DFT results

Compound  Space group  Case  Theory  Remark  Result  measured
MnAs2O4  P4_2/mbc  calculated at 600 K  r2SCAN+U  -  lattice thermal conductivity 2.0 W/(m K); isotopically pure lattice thermal conductivity 2.0 W/(m K); lattice thermal conductivity in 100 nm grains 1.8 W/(m K); lattice thermal diffusivity 0.78 mm²/s; isochoric heat capacity 2.55 MJ/(m³ K); heat capacity weighted anharmonic linewidth percent of frequency 6.1  -
chalcopyrite GaInAs2  -  calculated at 600 K  r2SCAN+rVV10  -  lattice thermal conductivity (a) 7.7 W/(m K); lattice thermal conductivity (b) 7.7 W/(m K); lattice thermal conductivity (c) 6.9 W/(m K)  -
Ba2MgSe3  Pnma  at 300 K  r2SCAN+rVV10  -  lattice thermal conductivity (a) 1.6 W/(m K); lattice thermal conductivity (b) 2.5 W/(m K); lattice thermal conductivity (c) 1.2 W/(m K)  -
CdSbP  C2  at 600 K  r2SCAN+rVV10  -  lattice thermal conductivity (a) 1.6 W/(m K); lattice thermal conductivity (b) 1.0 W/(m K); lattice thermal conductivity (c) 1.2 W/(m K)  -
LiSmP4O12  C2/c  at 600 K  DFT-r2SCAN  -  lattice thermal conductivity (a) 1.9 W/(m K); lattice thermal conductivity (b) 1.9 W/(m K); lattice thermal conductivity (c) 1.7 W/(m K)  -
VO2  Pbca  calculated at 300 K  r2SCAN+U  These force constants put the top of the spectrum at 813 cm⁻¹, where frozen waves give 856, so the fit is doubtful  lattice thermal conductivity (a) 13 W/(m K); lattice thermal conductivity (b) 12 W/(m K); lattice thermal conductivity (c) 14 W/(m K)  VO2 (P21/c): thermal conductivity = 3.5 W/(m K) (polycrystal, 99% dense, 295 K, laser flash)
Cu2NiF5  Cmcm  at 300 K  r2SCAN+U  metallic, and in good metals electrons carry most of the heat; the lattice part leaves out scattering by electrons, so may be too high  lattice thermal conductivity (a) 3.1 W/(m K); lattice thermal conductivity (b) 1.6 W/(m K); lattice thermal conductivity (c) 2.5 W/(m K)  -
CuSe2O5  C2/c  calculated at 300 K  r2SCAN+rVV10  -  lattice thermal conductivity 1.9 W/(m K); isotopically pure lattice thermal conductivity 1.9 W/(m K); lattice thermal conductivity in 100 nm grains 1.7 W/(m K); lattice thermal diffusivity 0.83 mm²/s; isochoric heat capacity 2.34 MJ/(m³ K); heat capacity weighted anharmonic linewidth percent of frequency 3.5  -